Calculated properties

## AlB2GaN4 [Cm]
DFT (PBEsol) results
bulk elastic modulus: 260 GPa

## B2Co3Fe [Fmm2], (110) surface plane, 7.3-Å-thick slab
r2SCAN meta-GGA results
remark: doubtful: it includes the strain energy of another functional's geometry
γ_surf: 2.7 J/m^2

## TaNbV2O10 [P4], Cl substituting for O (site 4 of 4), 1 in 20
DFT (PBE) results
remark: doubtful: it includes the strain energy of another functional's geometry
substitutional energy: 1.9 eV

## α-LiAlO2 [R-3m], Si substituting for Al, under -0.75% of biaxial strain in the (0001) plane ({111} on the underlying cubic axes), 1 in 7
PET-OMat-S+D3(BJ) (machine-learned potential) results
substitutional energy: 4.0 eV

## GaIn2P3 [P3m1]
DFT (PBEsol) results
V/N: 24 A^3/atom

## BaCl2, thin (110)-oriented layer, thickness ≈ 10 Å, Sr substituted for the outermost Ba
HSE06@PBE results
ionization potential (IP): 7.4 eV

## PdSi2Ti [Pmn21]
DFT (PBE) results
electronic density of states near the Fermi level (within about 0.2 eV): 0.407 states/eV per atom

## S5SeSn2Ta [Cm], ultrathin sheet, layer count 1
PBE+D3(BJ) results
mean distance to the closest neighbouring atom: 2.495 Å
distance between the outermost atomic planes: 3.049 Å
unit cell dimension a: 6.419 Å
lattice parameter b: 11.05 Å

## CGeSi2 [P-4m2], neutral germanium-site vacancy (V_Ge), 32 atoms per supercell
DFT (PBE) results
electronic density of states near the Fermi level (within about 0.4 eV): 0.159 states/eV per atom

## wurtzite AsGa [P63mc], (11-20) surface plane, 12.0-Å-thick slab
HSE06@PBE results
ionization potential (IP): 5.4 eV
expt.: AsGa (phase not stated): ionisation energy 5.47 eV (photothreshold)

## CdHg3S3Se3Zn2 [P31m], (10-10) surface plane, 12.4-Å-thick slab
DFT-LDA results
ionization potential (IP): 5.7 eV

## MoNbSSe3 [P3m1], tantalum replacing niobium (Ta_Nb) (next to 3 S and 3 Se), 16.7% Ta doping
r2SCAN+D3(BJ) results
electronic density of states near the Fermi level (within about 0.4 eV): 0.354 states/eV per atom

## HgPb3SeTe3 [Amm2]
r2SCAN meta-GGA results
unit cell dimension a: 4.575 Å
lattice parameter b: 12.25 Å
c-axis lattice parameter: 9.638 Å

## 4H-Ag [P63/mmc], (10-10) surface, 4.9 Å film
DFT (PBEsol) results
mean distance to the closest neighbouring atom: 2.796 Å
z_max − z_min of the slab's atomic positions: 3.433 Å
min. internuclear distance: 2.789 Å

## CoMnNiPd [Pmm2], (110) surface plane, 8.5-Å-thick slab
BLYP results
work function Φ: 4.2 eV

## AsNbPTa [Pc], (010) surface plane, 4.8-Å-thick slab
DFT (PBEsol) results
γ_surf: 2.0 J/m^2

## MoS2Se2W [Cm], ultrathin sheet, layer count 1
HSE06@PBE results
ionization potential (IP): 5.6 eV

## SSeSn [Cm]
PBE+D3(BJ) results
V/N: 24 A^3/atom

## MnZnPd2 [Pmmm], (110) surface, 9.0 Å film
DFT (PBE) results
electronic density of states near the Fermi level (within about 0.2 eV): 0.398 states/eV per atom
spin polarisation in the vicinity of the Fermi level: -16.03 %
largest on-site spin moment: 3.940 μB

## ordered SnSe1.25S0.75 [P1]
DFT (PBEsol) results
V/N: 29 A^3/atom

## ordered Ge0.75Si0.25 [Cm], neutral germanium-site vacancy (V_Ge) (site 6 of 9), 36 atoms per supercell
DFT (PBE) results
theoretical occupied-unoccupied gap: 0.000 eV

## CdMg2Zn2O5 [Cm]
DFT (PBE) results
calculated density: 4.727 g/cm3
mean distance to the closest neighbouring atom: 2.011 Å
unit cell dimension a: 11.06 Å
lattice parameter b: 3.325 Å
c-axis lattice parameter: 8.176 Å
β angle of the conventional unit cell: 119.7 °

## Co3NiSi8 [Pm-3m], arsenic replacing silicon (As_Si), 1 out of 16
r2SCAN meta-GGA results
electronic density of states near the Fermi level (within about 0.4 eV): 0.232 states/eV per atom

## CoFe, thin (010)-oriented layer, slab thickness ca. 12 Å, Miller indices {110} in the underlying cubic lattice, Mn substitution at the outermost Fe positions
DFT (PBEsol) results
magnetization M: 2.2 μB per atom

## orthorhombic LaInO3 [Pnma]
DFT (PBEsol) results
unit cell dimension a: 5.947 Å
lattice parameter b: 8.219 Å
c-axis lattice parameter: 5.701 Å
calculated density: 7.192 g/cm3
mean distance to the closest neighbouring atom: 2.206 Å
In–neighbour distance averaged over the 6 closest atoms: 2.173 Å
expt.: a = 5.94, b = 8.216, c = 5.723 Å (295 K, diffraction, on the paper's own axes)

## MoSi2Ti [P21/m], (010) surface plane, 4.0-Å-thick slab
DFT (PBEsol) results
mean distance to the closest neighbouring atom: 2.511 Å
z_max − z_min of the slab's atomic positions: 2.909 Å
min. internuclear distance: 2.491 Å

## N2ScY [P4/mmm], (110) surface plane, 9.5-Å-thick slab
DFT (PBE) results
electron affinity: 3.0 eV

## delta′-NTi2 [I41/amd], (110) surface plane, 7.3-Å-thick slab
DFT (PBEsol) results
mean distance to the closest neighbouring atom: 1.986 Å
z_max − z_min of the slab's atomic positions: 5.716 Å
min. internuclear distance: 1.914 Å

## Ge2CSi5 [Pm]
DFT (PBE) results
remark: doubtful: it includes the strain energy of another functional's geometry
mixing energy relative to Ge3Si5 and C3Si5 in the Amm2 structure: 182.5 meV/atom

## ordered NiGe0.5Si0.5 [P21/m], (010) surface plane, 6.8-Å-thick slab
DFT (PBEsol) results
remark: doubtful: it includes the strain energy of another functional's geometry
γ_surf: 1.8 J/m^2

## Ge2NiTi [Pmn21], (100) surface plane, 3.9-Å-thick slab
DFT (PBEsol) results
theoretical band gap: 0.0 eV

## cubic InP [F-43m], (110) surface plane, 10.4-Å-thick slab
MACE-MPA-0 (machine-learned potential) results
γ_surf: 0.6 J/m^2
expt.: surface energy 0.86 J/m² ((110) face, fracture surface energy)